First-principles data

Formula	Symmetry	System	Theory	Remark	Result	observed
zirconium monotelluride	No. 225	-	revTPSS	-	volume 24.7 Å³ per atom	ZrTe (P-6m2): volume = 23.68 Å³/atom (diffraction)
Li<sub>5</sub>NCl<sub>2</sub>	No. 166	-	DFT-PBE	-	volume 14.2 Å³ per atom	-
CuZnO<sub>2</sub>	No. 115	(001) biaxial strain, ε = +1%	PET-OMat-S (machine-learned potential)	-	strain energy per atom 0.255 meV atom⁻¹; mean in-plane stress σ<sub>∥</sub> (positive = tensile) 0.422 GPa	-
Ge<sub>2</sub>SiC	No. 8	+4.5% strain along the [001] axis, no transverse cell relaxation	GFN1-xTB (tight binding)	-	density of states within about 0.2 eV of the Fermi energy 0.073 states/eV per atom; strain energy per atom 19.76 meV atom⁻¹; uniaxial stress σ (positive in tension) 7.653 GPa	-
CsAuCuCl<sub>3</sub>	No. 40	+1.6% [100] uniaxial strain	DFT-PBE	-	volume 32.3 Å³ per atom	-
NiRu	No. 123	cell parameters taken from NiFe	DFT-PBEsol	-	bulk modulus 452 GPa	-
Sc<sub>2</sub>V<sub>2</sub>CoCu	No. 123	-	BLYP	doubtful: it includes the strain energy of another functional's geometry	E<sub>form</sub> -0.01 eV atom⁻¹	-
NaLi2CuO2	I4mm	+3% biaxial strain in the (001) plane, other dimensions held	DFT-PBEsol	-	strain energy per atom 6.600 meV atom⁻¹; mean in-plane stress σ<sub>∥</sub> (positive = tensile) 3.260 GPa	-
NaMn<sub>2</sub>PbF<sub>9</sub>	No. 15	-	PBE+U	-	E<sub>form</sub> -2.82 eV atom⁻¹	-
Pb3Ge7	R3m	-	PET-OMAD-S (machine-learned potential)	-	elastic stiffness constant C<sub>44</sub> 17.64 GPa; polycrystalline Poisson's ratio ν (Hill average) 0.315; longitudinal sound speed in the polycrystalline material 3.321 km s⁻¹; polycrystalline transverse sound velocity 1.727 km s⁻¹; θ<sub>D</sub> from elastic constants 189.3 K	-
HfVO4	Pmn21	-	r2SCAN+rVV10	-	calculated energy band gap 0.23 eV	-
copper indium diselenide	No. 38	-	MACE-MPA-0 (machine-learned potential)	-	bulk modulus 46 GPa	CuInSe2 (I-42d): bulk modulus = 75 GPa
Cr<sub>3</sub>Te	No. 225	-	PET-OMat-S (machine-learned potential)	-	Hill-averaged shear modulus G<sub>H</sub> 51.20 GPa; Hill Young's modulus E<sub>H</sub> 136.5 GPa; elastic stiffness constant C<sub>11</sub> 197.4 GPa; elastic stiffness constant C<sub>12</sub> 105.8 GPa; elastic stiffness constant C<sub>44</sub> 55.14 GPa; polycrystalline Poisson's ratio ν (Hill average) 0.333	-
GeSi<sub>2</sub>O<sub>6</sub>	No. 21	(001) biaxial strain, ε = -1.6%	PET-MAD-S 1.6 (machine-learned potential)	-	volume 14.3 Å³ per atom	-
In4TeSeS2	-	2D sheet, -2% uniaxial strain in its plane, at right angles to a shortest lattice vector	DFT-PBE	doubtful	valence band maximum below the vacuum level 5.96 eV	-
Ru3NiCuAl3	Amm2	-0.5% biaxial strain in the (001) plane	DFT-PBE	-	volume 13.0 Å³ per atom	-
GeCSi<sub>6</sub>	No. 6	(001) biaxial strain, ε = -3%	DFT-PBE	-	density of states within about 0.2 eV of the Fermi energy 0.150 states/eV per atom; mean in-plane stress σ<sub>∥</sub> (positive = tensile) -6.250 GPa	-
Ba<sub>4</sub>MgZnAs<sub>4</sub>	No. 23	(001) biaxial strain, ε = -0.75%	PBE+D4	-	calculated lowest direct bandgap 0.718 eV	-
PtNi<sub>3</sub>GeSi<sub>3</sub>	No. 6	-	DFT-r2SCAN	-	density of states within about 0.2 eV of the Fermi energy 0.281 states/eV per atom	-
tin carbide	No. 119	-	PET-OMat-S (machine-learned potential)	-	volume 17.0 Å³ per atom	-
NaCl-type ytterbium monoselenide	-	(001) biaxial strain, ε = +3%	DFT-PBE	-	volume 26.6 Å³ per atom	unstrained YbSe (Fm-3m): volume = 22.67 Å³/atom (diffraction)
Li<sub>6</sub>SiTe	No. 47	-	PET-MAD-S 1.6 (machine-learned potential)	-	volume 25.1 Å³ per atom	-
TaCr<sub>4</sub>C<sub>5</sub>	No. 166	treated as non-magnetic	DFT-PBEsol	-	unit cell dimension a 2.943 Å; unit-cell edge length c 35.02 Å; density ρ 8.515 g/cc; average nearest-neighbour interatomic distance 2.035 Å	-
ZrTiCo2Bi2	P-4m2	-	DFT-PBEsol	-	bulk modulus 135 GPa	-